TiS3 in P21/m, biaxially strained by -1.5% in the (001) plane; PBE+D3(BJ); cell volume per atom 17.3 Å3/atom; vs observed: unstrained TiS3 (P21/m): volume = 18.12 Å³/atom (293 K, diffraction)
ordered Sn0.5Ge0.5Se2 in I-4, biaxially strained by +1.5% in the (001) plane; MS2; cell volume per atom 30.7 Å3/atom
NaMgBO3 in C2/c; LDA; cell volume per atom 9.6 Å3/atom; vs observed: volume = 10.02 Å³/atom (295 K, diffraction)
C40 NbSi2; PET-MAD-S 1.6 (machine-learned potential); cell volume per atom 14.5 Å3/atom; vs observed: volume = 14.60 Å³/atom (diffraction)
LaYGa2O6 in R32; PBE; cell volume per atom 11.8 Å3/atom
CaCl2 in Fm-3m; AM05; cell volume per atom 25.0 Å3/atom; vs observed: CaCl2 (Pnnm): volume = 28.09 Å³/atom (diffraction)
Na2TiWO6 in R3, -1.5% [11-20] uniaxial strain; PBE; cell volume per atom 11.6 Å3/atom
lacunar spinel V4GaS8 in F-43m; PBEsol; cell volume per atom 16.7 Å3/atom; vs observed: volume = 17.34 Å³/atom (diffraction)
C14 HfAl2 in P63/mmc, +2% biaxial strain in the (0001) plane; r2SCAN; cell volume per atom 17.5 Å3/atom
YSc2Al2N5 in R3m, at p = 3 GPa; CHGNet 0.3.0 (machine-learned potential); cell volume per atom 10.8 Å3/atom
PdCd3 in Pm-3m; PBE; cell volume per atom 19.1 Å3/atom
LiMgGa2Ge2 in P3m1; PBEsol; cell volume per atom 18.2 Å3/atom
SrHfPt2Ga2 in Imm2, at 0.5 GPa; rev-vdW-DF2; cell volume per atom 20.3 Å3/atom
Mg3CuZn2O6 in P3m1; MACE-MPA-0 (machine-learned potential); cell volume per atom 12.2 Å3/atom
TiSiO4 in Cmmm, +4.5% [001] uniaxial strain; PBEsol; cell volume per atom 9.3 Å3/atom
Mg2NiAgSb2 in I-4c2; PBE; cell volume per atom 20.6 Å3/atom
La2FeAlO6 in Fm-3m, at p = 2.5 GPa; r2SCAN; cell volume per atom 11.3 Å3/atom
Li3Sb in P4/mmm; PBEsol; cell volume per atom 17.9 Å3/atom; vs observed: Li3Sb (Fm-3m): volume = 17.75 Å³/atom (diffraction)
ordered AlP0.5Sb0.5 in P3m1; LDA; cell volume per atom 23.9 Å3/atom
2H-Si0.5Ge0.5, biaxially strained by -1.6% in the (0001) plane; Tersoff (force field); cell volume per atom 20.8 Å3/atom
h-BN in P63/mmc; LDA; cell volume per atom 8.5 Å3/atom; vs observed: volume = 9.04 Å³/atom (diffraction)
GaAl2N3 in P3m1, biaxially strained by +2% in the (0001) plane; PBE+D3(BJ); cell volume per atom 11.3 Å3/atom
alpha-quartz GeO2 in P3121; rigid-ion Morse (force field); cell volume per atom 16.6 Å3/atom; vs observed: volume = 13.54 Å³/atom (298 K, diffraction)
PbZnS2 in R-3m; PET-MAD-S 1.6 (machine-learned potential); cell volume per atom 21.0 Å3/atom
ordered Ga1.5Al0.5O3 in R3, biaxially strained by +1.5% in the (0001) plane; PET-OMat-S (machine-learned potential); cell volume per atom 9.9 Å3/atom
Zn2Ge2AsP3 in C2, at 1.5 GPa; r2SCAN; cell volume per atom 20.1 Å3/atom
Sb2FeGaO6 in R3; PBEsol; cell volume per atom 12.4 Å3/atom
CoPt2Ni in Pmmm, biaxially strained by +1.5% in the (100) plane; PET-OMat-S (machine-learned potential); cell volume per atom 13.7 Å3/atom
Mg2CdZn3O6 in R3; r2SCAN; cell volume per atom 12.4 Å3/atom
24R-SiC, biaxially strained by +0.8% in the (10-10) plane; PBE; cell volume per atom 10.6 Å3/atom; vs observed: unstrained SiC (24-layer polytype, R3m): volume = 10.37 Å³/atom (diffraction)
Re3MoO12 in I4mm, at p = 6 GPa; PET-OMat-S (machine-learned potential); cell volume per atom 13.3 Å3/atom
AgGaO2 in R3m; MACE-MPA-0 (machine-learned potential); cell volume per atom 12.2 Å3/atom; vs observed: AgGaO2 (Pna21): volume = 13.59 Å³/atom (293 K, diffraction)